CSiO4 (I41md, tetragonal), -1.2% uniaxial strain along [110] by r2SCAN meta-GGA -> lattice constant a 5.467 Å, lattice parameter c 7.579 Å, ρ_calc 3.053 g/cm^3, mean nearest-neighbour distance 1.410 Å, smallest first-neighbour distance of carbon 1.160 Å, d_max from C to its first coordination shell 1.160 Å
CoPt3Cu3 (Imm2), +1.5% biaxial strain in the (001) plane by GGA-PBEsol -> lattice constant a 2.704 Å, unit-cell edge length b 3.739 Å, lattice parameter c 18.32 Å, ρ_calc 14.97 g/cm^3, mean nearest-neighbour distance 2.490 Å, smallest first-neighbour distance of cobalt 2.457 Å
TiHfO4 (P-421m, tetragonal), -2.4% biaxial strain in the (110) plane by GGA-PBE -> lattice constant a 4.727 Å, lattice parameter c 6.065 Å, ρ_calc 7.119 g/cm^3, mean nearest-neighbour distance 1.959 Å, smallest first-neighbour distance of titanium 1.922 Å, d_max from Ti to its first coordination shell 2.039 Å; vs measured: unstrained TiHfO4 (Pbcn): density 7.21 g/cm³
antiperovskite SnSr3O by GGA-PBE -> lattice constant a 5.179 Å, ρ_calc 4.752 g/cm^3, mean nearest-neighbour distance 2.804 Å, smallest first-neighbour distance of strontium 2.590 Å, d_max from Sr to its first coordination shell 2.590 Å; vs measured: a = 5.139 Å (cubic antiperovskite, single crystal, literature diffraction value), density 4.78 g/cm³ (perovskite type)
TiSi2O6 (C2, monoclinic) by GGA-PBE -> lattice constant a 9.479 Å, unit-cell edge length b 5.059 Å, lattice parameter c 5.773 Å, ρ_calc 2.400 g/cm^3, mean nearest-neighbour distance 1.653 Å, β (conventional cell) 91.16 deg
K2NiF4-type Ca2SiO4 (I4/mmm), +1% biaxial strain in the (110) plane by GGA-PBEsol -> lattice constant a 3.579 Å, lattice parameter c 11.72 Å, ρ_calc 3.811 g/cm^3, mean nearest-neighbour distance 1.952 Å, smallest first-neighbour distance of calcium 2.325 Å, d_max from Ca to its first coordination shell 2.551 Å; vs measured: Ca2SiO4 (K2NiF4 type, I4/mmm): a = 3.564, c = 11.66 Å (synthesized at 22-26 GPa, powder X-ray diffraction); unstrained Ca2SiO4 (phase not stated): density 3.27 g/cm³
Bi2AuAgBa2 (P-6m2, hexagonal), -2% uniaxial strain along [0001] by DFT-LDA -> lattice constant a 4.868 Å, ρ_calc 9.123 g/cm^3, mean nearest-neighbour distance 3.063 Å, smallest first-neighbour distance of silver 2.811 Å, d_max from Ag to its first coordination shell 2.811 Å, mean ε_trans 0.328 %
SnSO4 (Pnma, orthorhombic), at 6 GPa by rVV10 -> lattice constant a 8.237 Å, unit-cell edge length b 5.298 Å, lattice parameter c 6.805 Å, ρ_calc 4.804 g/cm^3, mean nearest-neighbour distance 1.657 Å, smallest first-neighbour distance of oxygen 1.480 Å; vs measured: SnSO4 (Pnma): a = 8.799, b = 5.319, c = 7.115 Å (diffraction, on the paper's own axes); SnSO4 (Pnma) at ambient pressure: density 4.15 g/cm³ (experimental, not X-ray)
Ti2CSi (R-3m, rhombohedral) by GGA-PBEsol -> lattice constant a 3.026 Å, lattice parameter c 19.32 Å, ρ_calc 4.417 g/cm^3, mean nearest-neighbour distance 2.250 Å, smallest first-neighbour distance of silicon 2.696 Å, d_max from Si to its first coordination shell 3.026 Å
PtHfS4, nanosheet by GGA-PBEsol -> lattice constant a 3.575 Å, unit-cell edge length b 5.860 Å, mean nearest-neighbour distance 2.429 Å, separation of the outermost nuclei along the surface normal 2.957 Å, smallest first-neighbour distance of hafnium 2.533 Å, d_max from Hf to its first coordination shell 2.539 Å
PbLi2SiO4 (Pmmm, orthorhombic) by PBE+D3(BJ) -> lattice constant a 2.791 Å, unit-cell edge length b 4.214 Å, lattice parameter c 7.169 Å, ρ_calc 6.167 g/cm^3, mean nearest-neighbour distance 1.950 Å
rutile-type ZrO2, +1% biaxial strain in the (001) plane by GGA-PBEsol -> lattice constant a 4.902 Å, lattice parameter c 3.223 Å, ρ_calc 5.284 g/cm^3, mean nearest-neighbour distance 2.101 Å, smallest first-neighbour distance of oxygen 2.101 Å, d_max from O to its first coordination shell 2.118 Å; vs measured: unstrained ZrO2 (phase not stated): density 5.68 g/cm³ (powder, 298 K)
Fe2BaP2Br2 (C2/m, monoclinic) by GGA-PBEsol -> lattice constant a 10.32 Å, unit-cell edge length b 5.169 Å, lattice parameter c 7.472 Å, ρ_calc 5.134 g/cm^3, mean nearest-neighbour distance 2.376 Å, β (conventional cell) 130.2 deg
NiNa5O4 (Pmn21, orthorhombic) by PBE+U -> lattice constant a 7.518 Å, unit-cell edge length b 6.295 Å, lattice parameter c 5.991 Å
Ni3B (Pnma, orthorhombic), -2.4% uniaxial strain along [010] by r2SCAN meta-GGA -> lattice constant a 5.211 Å, unit-cell edge length b 6.399 Å, lattice parameter c 4.364 Å, ρ_calc 8.530 g/cm^3, mean nearest-neighbour distance 2.014 Å, smallest first-neighbour distance of boron 2.013 Å; vs measured: Ni3B (Pnma): a = 5.227, b = 6.613, c = 4.39 Å (powder XRD, on the paper's own axes); unstrained Ni3B (Pnma): density 8.17 g/cm³ (298 K)
Os12Eu2As7 (P-6, hexagonal) by PBE+U -> lattice constant a 9.825 Å, lattice parameter c 4.115 Å